Calculated properties

DFT-HSE06 gives AgBC4N4 (P-43m, no. 215) a formation energy of 0.3 eV atom⁻¹.
r2SCAN+rVV10 gives Ga4S9Sb2 (P2_1/m, no. 11) a bulk modulus B0 of 30 GPa.
rev-vdW-DF2 gives BaF4Sn (P4/nmm, no. 129) a magnetic moment of 0.0 Bohr magnetons per atom.
r2SCAN0 predicts that F48NbTi7Zn8 (R-3, no. 148) (remark: the magnetic order is undecided) has a magnetic moment of 0.0 Bohr magnetons per atom.
r2SCAN+rVV10 predicts that Pb2PtZr6 (P-62m, no. 189) has a shear modulus of 53 GPa and an E of 137 GPa.
r2SCAN+rVV10 gives a Cd interstitial defect (Cd_i) in AgIn3P2Te2 (P-4m2, no. 115) (remark: with one Ag atom pushed out of its site, may include the filling of a band, with the framework broken) a binding energy of an extra cadmium atom to the host lattice of -1.55 eV.
DFT-r2SCAN predicts that a neutral vacancy on the Mn sublattice (V_Mn) in Al2GeMn3 (Cmmm, no. 65) (μ_Mn at the Mn-rich limit) has a formation enthalpy of 0.7 eV.
DFT-r2SCAN gives the (10-11) face of Ge3NNd5 (P6_3/mcm, no. 193) an E_surf of 1.1 J/m2.
As measured, AlCu2GaTe4 (alloy, I-42d) has a band gap of 1.42 eV (nanostructure). DFT-HSE06 predicts that AlCu2GaTe4 (I-4, no. 82) has a calculated smallest valence-to-conduction band separation at the same k-point of 1.66 eV and a calculated band gap with SOC of 1.34 eV.
r2SCANh gives BiGa2S4 (P4/nnc) an average volume per atom of 25 A^3/atom.
DFT-r2SCAN gives scheelite-type AsO4Sm a crystallographic density Dx of 6.50 g/cm^3 and a signed distance to the hull of all other phases (positive above) of -256 meV/atom.
DFT-r2SCAN predicts that CrSiTe3 (R-3) has an interlayer sliding barrier of 0.64 meV/Å^2 and an energy barrier for interlayer sliding at the more resistant gap if two exist of 0.64 meV/Å^2.
DFT-r2SCAN predicts that Sr3Ru4Ge4 (I-43m) has a magnetic moment of 0.0 Bohr magnetons per atom.
DFT-r2SCAN predicts that the (111) face of FeSi-type CrSi has an E_surf of 2.1 J/m2.
DFT-r2SCAN predicts that a neutral vacancy on the Bi sublattice (V_Bi) in Bi2CaO5 (Pbca, no. 61) (μ_Bi at the Bi-rich limit) has a formation enthalpy of 6.3 eV.
DFT-r2SCAN gives the (110) surface of Li2SiTe3 (Cc) an E_surf of 0.2 J/m2.
r2SCAN+rVV10 predicts that the (100) surface of KAlTe2 (I4/mcm) has an E_surf of 0.3 J/m2.
HSEsol predicts that Br40Hg7MgTl24 (I-4m2, no. 119) has a calculated bandgap of 2.7 eV.
r2SCANh predicts that a neutral vacancy on the La sublattice (V_La) in Bi2LaLi (P4/nmm, no. 129) has a net magnetic moment of the vacancy supercell relative to the pristine supercell of 0.00 μ_B.
derived from the study of a defect (r2SCAN, against HSE06's band edges), and from the study of self-trapping (r2SCAN, with the carrier's self-interaction removed) predicts that Ge2O7Sc2 (Fd-3m, no. 227) has a reaction energy for replacement of a hole by a proton of -0.85 eV.
r2SCAN+rVV10 gives Ga8S3Te12 (C2/c, no. 15) a crystallographic density Dx of 5.56 g/cm^3, a signed distance to the hull of all other phases (positive above) of -10 meV/atom and a cohesive energy of 3.21 eV atom⁻¹.
r2SCAN+rVV10 predicts that AgCa2Zn (P4/mmm, no. 123) has a crystallographic density Dx of 4.34 g/cm^3, a signed distance to the hull of all other phases (positive above) of 34 meV/atom, a cohesive energy of 2.55 eV atom⁻¹ and a DOS at EF of 0.67 per eV per atom.
r2SCAN+U predicts that the (100) face of CrO6SbSn (P4_2nm, no. 102) has an E_surf of 1.6 J/m2.
DFT-r2SCAN predicts that C4Nb3Sc (Cmmm, no. 65) has a crystallographic density Dx of 6.74 g/cm^3, a signed distance to the hull of all other phases (positive above) of -5 meV/atom, a cohesive energy of 7.45 eV atom⁻¹ and a DOS at EF of 0.29 per eV per atom.